DFT (PBEsol) run on Ca1 Ga2 [P63/mmc] finished: mean atomic volume = 20 Å³/atom
LAK run on rock-salt gallium arsenide [Fm-3m] finished: mean atomic volume = 20 Å³/atom; vs experiment: GaAs (F-43m): volume = 22.59 Å³/atom (diffraction)